N12 run on SrRhIrGe2 (space group I-4m2), +0.5% biaxial strain in the (110) plane finished: cell volume per atom = 19 Å^3/atom
r2SCAN run on rhombohedral ZnSnEu3Te5 (space group R3m), at a pressure of 2 GPa finished: DOS near E_F (about ±0.2 eV) = 0.801 states/eV per atom, spin polarization P close to the Fermi level = 97.36 %, maximum local spin moment = 6.922 μB
BEEF-vdW run on tetragonal NbAs (space group I4_1md), -2.25% strain applied along the [110] axis finished: cell volume per atom = 18 Å^3/atom; vs observed: unstrained NbAs (I41md): volume = 17.39 Å³/atom (diffraction)
HISS run on rhombohedral Ir2Ti3Ta3 (space group R32), with the lattice vectors of Zr3Ti3Ir2 finished: calculated band gap E_g = 0.0 eV
rev-vdW-DF2 run on monoclinic Se2O (space group C2) finished: polycrystalline shear wave velocity = 1.554 km s⁻¹, Debye temperature from elastic constants = 193.9 K
r²SCAN+D4 run on hexagonal Hg4MgS5 (space group P6_3mc) (remark: doubtful: it includes the strain energy of another functional's geometry) finished: E_form = -0.5 eV/atom
PET-OMAD-S (machine-learned potential) run on ScInS2 (space group P63/mmc) finished: compression modulus = 53 GPa
PBEsol run on tetragonal Ni2PtFe (space group P4/mmm) finished: lattice parameter a = 3.635 Å, c = 3.615 Å, crystal density = 12.80 g/cc, avg. NN distance r_NN = 2.564 Å
PET-OMat-S (machine-learned potential) run on monoclinic ZnNiLu2O6 (space group C2/m) (remark: without LO-TO splitting) finished: ω_max(Γ) = 651 cm-1
PBEsol run on hexagonal In4Co2Y3 (space group P-6) finished: calculated band gap E_g = 0.0 eV
HSE06 run on cubic BiZnBaNa (space group F-43m) finished: E_form = -0.5 eV/atom
PBEsol run on rhombohedral Pb4HgS5 (space group R-3m) finished: cell volume per atom = 25 Å^3/atom
r2SCAN run on hexagonal Cd3Ru2Y (space group P6/mmm), at a pressure of 20 GPa finished: cell volume per atom = 17 Å^3/atom
r2SCAN run on trigonal Al2Ni3PdTi2 (space group P3m1), +2% strain applied along the [1-100] axis finished: mean strain normal to the load axis = -0.586 %
revTPSS run on tetragonal AgPtK5O2 (space group P4/mmm) finished: cell volume per atom = 30 Å^3/atom
rev-vdW-DF2 run on monoclinic SnGeSTe (space group Pm), +1.5% strain applied along the [010] axis finished: calculated band gap E_g = 0.4 eV